DFT results

formula  space group  system  observed  method  remark  result
Li₂TaNbO₆  No. 146  neutral V_{O} center (site 2 of 2), 40-atom cell, from the pure elements  -  BLYP  doubtful: it includes the strain energy of another functional's geometry  formation energy 6.21 eV
α-GeSe  -  two-dimensional crystal, 3 layers  GeSe (orthorhombic (GeS-type, Pnma)): ionisation energy 5.47 eV (photoemission)  rSCAN  -  ionisation energy 4.77 eV
CaMgH₄  No. 109  -  -  AM05  doubtful  effective mass of electrons 0.62 m0
rutile GeO₂  No. 136  neutral V_{O} center, 48-atom cell  -  r2SCAN  -  mean outward displacement of first-shell atoms from the defect site -0.016 Å; max. displacement of host atoms 0.165 Å
beta-NiAl  -  (110) face, 12.3 Å film  work function 4.81 eV (CsCl structure (B2), (110) face, photoemission low-energy cutoff)  PBEsol  -  work function φ 4.86 eV
zinc blende MgSe  No. 216  (110) face, 6.3 Å film  -  PBE  -  EA 3.33 eV
In₂PAs  No. 31  (100) face, 6.4 Å film  -  PBE  -  ionisation energy 5.07 eV
Ba₄Zn₃CdO₄Se₄  No. 6  -  -  LDA  doubtful: it includes the strain energy of another functional's geometry  BaZnOSe–BaCdOSe mixing energy (Pm endmembers as reference) 3.516 meV atom⁻¹